Computed values

According to PET-OMAD-S (machine-learned potential), GaZnSc2 (#225) has a mean atomic volume of 18.0 Å³/atom.
At the DFT (PBEsol) level, Al4InP2Sb3 (Imm2) shows a mean atomic volume of 26.4 Å³/atom.
According to PET-MAD-S 1.6 (machine-learned potential), NaPoSe2 (#141) has a mean atomic volume of 27.0 Å³/atom.
According to DFT (PBEsol), ScHf3Ge4Sb4 (#107) has a mean atomic volume of 20.3 Å³/atom.
According to r2SCAN meta-GGA, Zn5Sc6Si (#65) has a mean atomic volume of 18.3 Å³/atom.
According to SCAN+rVV10, Mg2NH (#227) has a mean atomic volume of 10.9 Å³/atom.
According to MACE-MPA-0 (machine-learned potential), Ni2Co5Fe (#139) has a mean atomic volume of 11.1 Å³/atom.
According to PET-OMAD-S (machine-learned potential), bcc V has a mean atomic volume of 12.9 Å³/atom. Experiment gives it a volume of 13.85 Å³/atom (300 K, diffraction).
At the HSE06+D3 level, AsSe2 (#5) shows a mean atomic volume of 27.6 Å³/atom.
According to r2SCAN meta-GGA, Bi2CaO4 (#12) has a mean atomic volume of 17.4 Å³/atom.
According to DFT (PBEsol), AgLi5Y4La2 (#139) has a mean atomic volume of 25.3 Å³/atom.
According to PET-MAD-S 1.6 (machine-learned potential), Ag2Y8CdMg5 (#139) has a mean atomic volume of 26.4 Å³/atom.
According to r2SCAN meta-GGA, AlHf2C MAX phase has a mean atomic volume of 16.5 Å³/atom.
According to MACE-MPA-0 (machine-learned potential), LuRbO2 (#194) has a mean atomic volume of 16.5 Å³/atom. Measurements on LuRbO2 (R-3m) find a volume of 15.98 Å³/atom (diffraction).
According to r2SCAN meta-GGA, MoZr5 (#123) has a mean atomic volume of 21.8 Å³/atom.
At the SevenNet-l3i5 (machine-learned potential) level, HfGeO4 (#141) shows a mean atomic volume of 11.8 Å³/atom. As measured, HfGeO4 (I41/a) has a volume of 10.34 Å³/atom (diffraction).